Ba2AlSiP (P21/m, no. 11), (0 1 0)-oriented surface, 13.0 Å film | optPBE-vdW | electron affinity χ: 2.80 eV
Ru3NiAl6 (Amm2, no. 38), neutral vacancy on the aluminum sublattice (VAl) (site 2 of 6), 30-atom cell | r2SCAN-L (remark: doubtful: the average over energy may be far from the value at the Fermi level itself, and can even change the other way) | DOS within ~0.4 eV of EF: 0.370 states/eV per atom
SrCaSn2O6 (Pmn21, no. 31), nitrogen atom occupying an oxygen lattice site (NO) (site 4 of 4), 1 in 24 | r2SCAN+rVV10 (remark: doubtful: it includes the strain energy of another functional's geometry) | substitution energy E_sub: 5.20 eV
CoPt3 (R-3m, no. 166) | HSE06 | magnetic moment: 0.73 Bohr magnetons per atom; vs observed: Co0.25Pt0.75 (Pm-3m): saturation moment per atom = 0.61 μB
Sr2PdCuAs2 (P-6m2, no. 187), (11-20)-oriented surface, 6.3 Å film | r2SCAN+rVV10 | computed VBM–CBM gap: 0.00 eV
SnAs, (10-10) film, about 10 Å thick, with Au for the outermost As | HSE06 (remark: doubtful) | DOS within ~0.2 eV of EF: 0.246 states/eV per atom
orthorhombic YFeO3, (0 0 1)-oriented surface, 7.7 Å film | HSE06 (remark: doubtful: the run may have ended in a false, metastable or unconverged electronic or spin state) | computed VBM–CBM gap: 2.11 eV; vs observed: bulk YFeO3 (Pnma): band gap = 2.6 eV
MgIrZn (C2/m, no. 12), neutral magnesium-on-zinc antisite (MgZn), 36-atom cell, from the pure elements | LDA (remark: doubtful: it includes the strain energy of another functional's geometry) | formation energy E_f: 0.32 eV
antiperovskite Ba3SnO, sulfur atom occupying a tin lattice site (SSn), 1 in 7 | AM05 | computed energy gap between occupied and unoccupied states: 0.000 eV
HfSi (C2/c) | PBEsol | computed VBM–CBM gap: 0.00 eV
gamma-Si3N4 | PET-OMAD-S+D3(BJ) (machine-learned potential) | formation energy per atom: -1.31 eV/atom; vs observed: formation enthalpy = -776 kJ/mol (powder, oxide melt drop solution calorimetry)
CrRh4Ga3 (R-3m, no. 166) | r²SCAN | DOS within ~0.4 eV of EF: 0.426 states/eV per atom | spin polarization around the Fermi energy: 57.42 % | highest spin moment of any atom: 3.180 μ_B
LaAg3Zn2 (P6/mmm), neutral La-on-Ag antisite, 36-atom cell, from the pure elements | r²SCAN | formation energy E_f: 0.83 eV
SrAu2ZnSn (I-4m2, no. 119) | HSE06 | DOS within ~0.2 eV of EF: 0.416 states/eV per atom
Sc5GeTe5 (C2/m), (100) surface, 12.1 Å film | r2SCAN+SOC | DOS within ~0.2 eV of EF: 0.394 states/eV per atom
NiAs-type AlP (P63/mmc, no. 194), selenium atom occupying a phosphorus lattice site (SeP), 1 in 18 | MS-PBEl (remark: doubtful) | substitution energy E_sub: -0.72 eV
SrLa4 (I4/mmm, no. 139) | r²SCAN | lattice constant a: 3.820 angstrom | c-axis lattice parameter: 27.72 angstrom | volumetric mass density: 5.283 g/cm3 | nearest-neighbor distance averaged over all atoms: 3.689 angstrom | shortest nearest-neighbor distance: 3.656 angstrom
Y5PdIn4 (P4/mmm, no. 123), (1 0 1)-oriented surface, 6.9 Å film | HSE06 (remark: doubtful: it includes the strain energy of another functional's geometry) | γ_surf: 1.13 J/m²
Sc4Pb3Ge5 (Cm) | optPBE-vdW | DOS within ~0.4 eV of EF: 0.538 states/eV per atom | energy of mixing ΔE_mix (reference states: ScGe2 and ScPb2, both in space group Cmcm): 96.24 meV/atom
Na2B2Se7 (P-1, no. 2), potassium atom occupying a sodium lattice site (KNa), 1 in 8 | HSE06 (remark: doubtful: the cell isn't fully relaxed) | substitution energy E_sub: -0.47 eV
InAlPAs (Cm, no. 8), (0 1 0)-oriented surface, 6.1 Å film | HSE06 | ionization potential: 5.75 eV
RbCuCl3 (I4/mcm, no. 140), (1 0 0)-oriented surface, 3.5 Å film | PBEsol | E_vac − EF: 5.96 eV
PdNiIn3 (P-3m1, no. 164), (10-10)-oriented surface, 7.7 Å film | LDA | E_vac − EF: 4.42 eV
In4PAsSb2 (P3m1, no. 156), (11-20)-oriented surface, 8.8 Å film | r²SCAN | ionization potential: 5.12 eV
Co3NiCu3 (I4mm, no. 107) | PET-OMat-S (machine-learned potential) | second-order elastic constant C44: 105.8 GPa | Poisson's ratio from the Hill-averaged bulk and shear moduli: 0.314 | polycrystalline longitudinal elastic wave velocity vl: 5.408 km s⁻¹ | transverse elastic wave velocity in the polycrystal: 2.818 km s⁻¹ | Debye temperature from elastic constants: 418.9 K
MgY2Rh4P3 (C222), Zr substituting for Y, 1 in 6 | rev-vdW-DF2 | DOS within ~0.4 eV of EF: 0.465 states/eV per atom
LaCu2Sb2 (Cmme, no. 67), bismuth atom occupying an antimony lattice site (BiSb) (4-fold site), 1 in 12 | LDA | DOS within ~0.4 eV of EF: 0.298 states/eV per atom
TaPd12Sn3 (P4/mmm, no. 123), gallium atom occupying a tin lattice site (GaSn) (site 2 of 2), 1 in 6 | PET-OMAD-S (machine-learned potential) | substitution energy E_sub: -0.09 eV
ordered Mg0.5Cd0.5S (Pmc21, no. 26) | HISS | computed Eg (direct): 3.752 eV
Al2Ge2O7 (C2/c, no. 15), (0 0 1)-oriented surface, 4.6 Å film | r²SCAN | γ_surf: 1.59 J/m²
CaYAgCu (F-43m, no. 216), neutral silver-on-calcium antisite (AgCa), 32-atom cell | LDA | DOS within ~0.4 eV of EF: 0.720 states/eV per atom
Sn3Ge3Se2Te4 (P1, no. 1), aluminum atom occupying a germanium lattice site (AlGe) (site 3 of 3), 1 in 6 | HSE06 | computed energy gap between occupied and unoccupied states: 0.000 eV